Crystal	Symmetry	System	Theory	Remark	Result	expt.
Hf2Nb2CrN5	I4/mmm	+2.4% biaxial strain in the (001) plane	PBE	-	density of states within about 0.2 eV of the Fermi energy 0.423 states/eV per atom; degree of spin polarisation around EF 1.01 %; maximum local spin moment 2.244 μ_B	-
Li2MnCoP2	P-4m2	+0.5% biaxial strain in the (001) plane	PBE	-	a-axis lattice constant 3.723 Å; unit-cell edge length c 5.864 Å; crystallographic density Dx 3.875 g cm⁻³; avg. NN distance rNN 2.355 Å; distance from lithium to the closest atom in its first coordination shell 2.612 Å; maximum first-shell Li–neighbour separation r_max 2.756 Å	-
ordered HfSn0.5Si0.5O4	I-4m2	+1.2% uniaxial strain along [110]	r2SCAN	-	average volume per atom 12.0 A^3/atom	-
CsTlCoO2	Cccm	-	PBE+U	-	enthalpy of formation -1.03 eV atom⁻¹	-
TiHfCN	P4/mmm	-	PET-OMAD-S (machine-learned potential)	without LO-TO splitting	highest-frequency Γ mode without LO–TO splitting 667 1/cm	-
Ca3Ag3As2P	P-62m	-	PET-OMat-S+D3(BJ) (machine-learned potential)	-	average volume per atom 20.2 A^3/atom	-
LiPZr2O6	P4/mmm	-	mBJ	doubtful	harmonic mean of the directional hole effective masses 2.156 m_0	-
cubic silver tantalate	-	-	GW (G0W0@LDA)	-	calculated VBM–CBM gap 3.03 eV	-
MnZn	Pm-3m	-	PBEsol	-	crystallographic density Dx 7.858 g cm⁻³; avg. NN distance rNN 2.547 Å; a-axis lattice constant 2.940 Å; average Mn-site bond length (8 nearest neighbors) 2.547 Å	a = 3.07 Å (diffraction)
cadmium metaarsenate	P-31m	-	r2SCAN	-	c33 176.7 GPa; c44 46.40 GPa; νH 0.301; longitudinal wave velocity of the polycrystalline aggregate 6.464 km s⁻¹; shear sound speed (polycrystalline) 3.449 km s⁻¹; θD from the mean sound velocity 513.7 K	-
MnZnCl2Br2	C2/m	on the lattice of MnNiCl2Br2	rVV10	-	magnetic moment per atom 0.83 μB per atom	-
CuAu-I ordered In0.5Ga0.5As	-	+1.6% biaxial strain in the (001) plane, other dimensions held	HSE06	-	calculated minimum direct band gap 0.479 eV	unstrained In0.5Ga0.5As (alloy, F-43m): band gap 0.75 eV
CaPbF4	P4/mmm	-	HSE06@PBE	-	calculated minimum direct band gap 6.180 eV	-
PbTiBr6	R3	-	PBE+D3(BJ)	doubtful	me* 4.59 m_0	-
CoCd2TeO6	Fm-3m	-	PBEsol	-	magnetic moment per atom 0.32 μB per atom	-
yavapaiite-type BaMoP2O8	-	+1.6% biaxial strain in the (001) plane	PBEsol	-	energy relative to the unstrained structure 2.493 meV per atom; average in-plane stress (tensile positive) 2.086 GPa	-